First-principles data

Crystal; Symmetry; System; Functional; Remark; Result; experimental value
Na; Im-3m; +0.5% biaxial strain in the (110) plane; DFT-PBEsol; -; "electron-phonon coupling constant λ 0.184; electrons' mean free path at 300 K 38.26 nm"; unstrained Na (Im-3m): electron–phonon coupling constant = 0.16 (recommended thermodynamic lambda)
B2 AgMg; Pm-3m; at p = 5 GPa; DFT-PBEsol; -; "electron-phonon coupling constant λ 0.196; electrons' mean free path at 300 K 29.78 nm"; -
Mo; -; shear strain of +3% between the [110] and [001] directions; DFT (r2SCAN); -; "electron-phonon coupling constant λ 0.421; electrons' mean free path at 300 K 13.20 nm"; unstrained Mo (bcc, Im-3m): electron–phonon coupling constant = 0.41 (by McMillan's formula, from McMillan equation with mu* = 0.13)
B2 RuTi; -; at p = 3 GPa; DFT-PBEsol; -; "electron-phonon coupling constant λ 0.139; electrons' mean free path at 300 K 34.74 nm"; -
antiperovskite InNSc3; Pm-3m; -; DFT-PBEsol; -; "electron-phonon coupling constant λ 0.162; electrons' mean free path at 300 K 10.53 nm"; -
AlB2-type B2Ta; -; ε_biax = -3% in the (11-20) plane; DFT-PBEsol; doubtful; electron-phonon coupling constant λ 0.812; -
Pt; -; at p = 6 GPa; DFT (r2SCAN); -; "electron-phonon coupling constant λ 0.633; electrons' mean free path at 300 K 5.662 nm"; Pt (Fm-3m) at ambient pressure: electron–phonon coupling constant = 0.6 (empirical, from tunnelling, Tc and specific heat)
LuS; Fm-3m; constrained to the ScS lattice; DFT-PBEsol; -; "electron-phonon coupling constant λ 0.537; electrons' mean free path at 300 K 6.912 nm"; -
Cu; -; -; DFT-PBEsol; -; "electron-phonon coupling constant λ 0.118; electrons' mean free path at 300 K 40.29 nm"; electron–phonon coupling constant = 0.08 (femtosecond pump-probe reflectivity)
B2Ru; Pmmn; -; DFT-PBEsol; -; "electron-phonon coupling constant λ 0.397; electrons' mean free path at 300 K 8.082 nm"; electron–phonon coupling constant = 0.37 (polycrystal, by McMillan's formula, McMillan formula)
Al; -; ε_[110] = +1%, uniaxial; DFT-PBEsol; -; "electron-phonon coupling constant λ 0.415; electrons' mean free path at 300 K 22.55 nm"; unstrained Al (Fm-3m): electron–phonon coupling constant = 0.42 (inversion of superconducting tunnelling spectra)
BRh3Sc; Pm-3m; -; DFT-PBEsol; -; "electron-phonon coupling constant λ 0.287; electrons' mean free path at 300 K 5.585 nm"; -
C15 Ir2Y; Fd-3m; -; DFT (r2SCAN); -; "electron-phonon coupling constant λ 0.388; electrons' mean free path at 300 K 3.827 nm"; -
rock salt NZr; Fm-3m; -; DFT (r2SCAN); -; "electron-phonon coupling constant λ 0.839; electrons' mean free path at 300 K 4.777 nm"; electron–phonon coupling constant = 0.67
AuIn2; Fm-3m; -; DFT-PBEsol; -; "electron-phonon coupling constant λ 0.386; electrons' mean free path at 300 K 15.55 nm"; -
NiSi2; Fm-3m; -; DFT (r2SCAN); -; "electron-phonon coupling constant λ 0.270; electrons' mean free path at 300 K 14.18 nm"; -